Computed values

Q: What does MACE-MPA-0 (machine-learned potential) give for Nb$_{3}$ZrO$_{8}$ [I$\bar{4}$2m]?
A: The volume per atom is 11.3 Å³/atom.

Task: estimate the PET-OMat-S (machine-learned potential) result for Hg4S3Se [Pm].
Answer: volume per atom 27.9 Å³/atom

Task: estimate the GFN1-xTB (tight binding) result for InGaPAs [P$\bar{4}$m2].
Answer: volume per atom 24.5 Å³/atom

Task: estimate the PET-OMat-S (machine-learned potential) result for AlB$_{3}$N$_{4}$ [P$\bar{4}$m2] ((110) in-plane biaxial strain of +3%).
Answer: volume per atom 7.3 Å³/atom

Q: What does DFT (PBE) give for tetragonal KNbO$_{3}$?
A: The volume per atom is 13.4 Å³/atom.
Measurements on it find a volume of 12.98 Å³/atom (diffraction).

Q: What does GFN1-xTB (tight binding) give for ordered MoS$_{0.5}$Se$_{1.5}$ [Imm2] ((010) in-plane biaxial strain of -1%) (remark: doubtful: it relaxed to a cell whose proportions differ from the given one's by over 8%)?
A: The volume per atom is 19.3 Å³/atom.

Q: What does DFT (PBE) give for ScCu2PS2 [I4/mmm]?
A: The volume per atom is 18.7 Å³/atom.

Task: estimate the PBE+U result for Mn$_{3}$CuP$_{2}$O$_{9}$ [P$\bar{1}$].
Answer: volume per atom 12.2 Å³/atom